DFT results

HfTa2C3 (Immm) by GGA-PBEsol (remark: doubtful: it includes the strain energy of another functional's geometry) => formation energy per atom -0.80 eV atom⁻¹
MgZr2TiBi2 (Immm), (100) surface, 6.3 Å film by DFT-LDA (remark: doubtful: the cell's symmetry or starting geometry may have kept it from a lower structure) => density of states N(E) averaged over approximately E_F ± 0.2 eV 0.975 states/eV per atom
GePdTi (P-62m, no. 189), (10-10) facet, 3.8 Å slab by GGA-PBEsol => nearest-neighbor distance averaged over all atoms 2.540 Å, distance between the top and bottom atomic planes of the slab 2.482 Å, minimum interatomic distance 2.494 Å
Al5P3As2 (Imm2), (100) surface, 7.9 Å film by RPBE => EA 4.19 eV
N3TaV2 (P-6m2, no. 187) by rSCAN => density of states N(E) averaged over approximately E_F ± 0.4 eV 0.138 states/eV per atom
MoN4NbTi2 (P-3m1, no. 164), W on the Mo site, 1 of 4 replaced by r2SCAN meta-GGA => length of lattice vector a 2.887 Å, unit-cell parameter c 11.19 Å, mean dopant-site bond length (CN = 6) 2.176 Å, ΔV/V (per-atom volumes) 0.066 %
PdNi (R-3m) by GGA-PBE => magnetic moment 0.52 μ_B/atom
Al2Mo (Cmmm, no. 65), (010) facet, 12.1 Å slab by r2SCAN meta-GGA (remark: doubtful: it includes the strain energy of another functional's geometry) => specific surface energy 2.02 J m⁻²
AlIn2N5Sc2 (Imm2, no. 44) by GGA-PBE => softest optical mode frequency at q = 0 (negative if unstable) -197.4 cm-1
PtAgCu3 (R3m), neutral Pt-on-Ag antisite, 35-atom cell, from the pure elements by r2SCAN+SOC (remark: doubtful: it includes the strain energy of another functional's geometry) => formation energy -0.12 eV
MgSiTe3 (R3m, no. 160), isolated sheet, 3L by rVV10 => energy of cleavage 0.39 J m⁻²
orthorhombic GeS (Pnma), sheet, 1 layer by optB88-vdW => energy of cleavage 0.57 J m⁻²
Al2GaInO6 (Cm, no. 8), neutral Al vacancy (6-fold site), 30-atom host supercell, chemical potentials taken from the elemental phases by MACE-MPA-0 (machine-learned potential) => formation energy 11.77 eV
WRuO4 (P-421m), (001) surface, 5.7 Å film by r2SCAN meta-GGA => calculated bandgap 0.79 eV
indium nitride (InN) (F-43m, no. 216), (110) facet, 10.6 Å slab by PET-MAD-S 1.6+D3(BJ) (machine-learned potential) => specific surface energy 1.70 J m⁻²
B1 lead telluride, (001) facet, 16.1 Å slab by r2SCAN meta-GGA => E_vac − E_VBM 4.64 eV [experiment: PbTe (Fm-3m): ionisation energy 5 eV (photoemission threshold)]
AsGa4Sb3 (Cm, no. 8), (010) facet, 4.3 Å slab by r2SCAN meta-GGA => EA 3.82 eV
Hf2Nb2S10Zr (Cm, no. 8), isolated sheet, 2L by r2SCAN+D3(BJ) => calculated bandgap 0.00 eV
zinc oxide (ZnO), (10-10) facet, 5.7 Å slab by PBEsol+D3 => E_vac − E_VBM 5.97 eV [experiment: ionisation energy 7.82 eV ((10-10) face)]
AsIn2P (I-42d, no. 122), (110) facet, 4.3 Å slab by GGA-PBE => nearest-neighbor distance averaged over all atoms 2.550 Å, distance between the top and bottom atomic planes of the slab 2.834 Å, minimum interatomic distance 2.515 Å
Se5Te3W4, isolated sheet by GGA-PBE (remark: doubtful) => E_vac − E_VBM 4.75 eV
HfNTi (Cmmm, no. 65), (010) facet, 11.2 Å slab by AM05 => E_vac − E_F 2.99 eV
CdCu3O4 (P3m1, no. 156), neutral O vacancy (site 3 of 4), simulation box of 32 atoms by GGA-PBE => density of states N(E) averaged over approximately E_F ± 0.4 eV 0.819 states/eV per atom
NiCu2Al (F-43m), neutral Ni vacancy, 32-atom cell by GGA-PBEsol => avg. 1NN radial relaxation around the defect (+ outward, − inward) -0.082 Å, maximum host-atom displacement 0.089 Å